{"compound": "SrCu2Ga", "space_group": "R-3m", "system": "(11-20) surface, 8.5 Å film", "method": "revPBE+D3(BJ)", "D(E) averaged from about 0.2 eV below to about 0.2 eV above E_F [states/eV per atom]": 0.665}
{"compound": "SrZrNb2O8", "space_group": "C2", "method": "DFT (LDA)", "remark": "doubtful: it includes the strain energy of another functional's geometry", "formation energy [eV/atom]": -3.30}
{"compound": "hexagonal TiNbAlC", "space_group": "#187", "system": "(11-20) surface plane, thickness t = 7.7 Å", "method": "DFT (r2SCAN)", "remark": "doubtful: it includes the strain energy of another functional's geometry", "surface formation energy [J m-2]": 2.67}
{"compound": "Ta2NbGe6", "system": "film, in (001) orientation,, thickness ≈ 14 Å, indexed as {0001} in the underlying hexagonal cell, Hf substituted for the outermost Ta", "method": "DFT (PBE)", "WF [eV]": 3.84}
{"compound": "cubic Ge5SiN8", "space_group": "#216", "system": "neutral Si-on-Ge antisite defect (4-fold site), 28-atom cell, chemical potentials of the pure elements", "method": "PET-OMAD-S (machine-learned potential)", "E_f [eV]": -1.89}
{"compound": "tetragonal TiAg", "space_group": "#129", "method": "DFT (LDA)", "cell parameter a [Å]": 2.841, "lattice constant c [Å]": 7.937, "D_calc [g/cm³]": 8.072, "average nearest-neighbour interatomic distance [Å]": 2.790, "shortest interatomic distance [Å]": 2.739, "measured": "a = 2.903 Å"}
{"compound": "tetragonal LaNiSi", "space_group": "#109", "system": "(110) surface plane, thickness t = 4.4 Å", "method": "DFT (LDA)", "surface formation energy [J m-2]": 1.36}
{"compound": "zinc-blende AlP", "space_group": "F-43m", "system": "(110) surface, 7.7 Å film", "method": "DFT (r2SCAN)", "EA [eV]": 4.32}
{"compound": "KRbAl2Ge2O8", "space_group": "P3", "method": "HSE06@PBE", "calculated energy band gap [eV]": 5.49}
{"compound": "monoclinic HfZrS4", "space_group": "#14", "method": "PET-OMat-S (machine-learned potential)", "average volume per atom [Å³ per atom]": 22.5}
{"compound": "rhombohedral PbMgSSe", "space_group": "#160", "system": "(11-20) surface plane, thickness t = 6.0 Å", "method": "DFT (PBEsol)", "E_vac − E_VBM [eV]": 4.54}
{"compound": "tetragonal AlNi", "space_group": "#123", "method": "MACE-MPA-0 (machine-learned potential)", "average volume per atom [Å³ per atom]": 12.0, "measured": "AlNi (Pm-3m): volume = 11.96 Å³/atom (diffraction)"}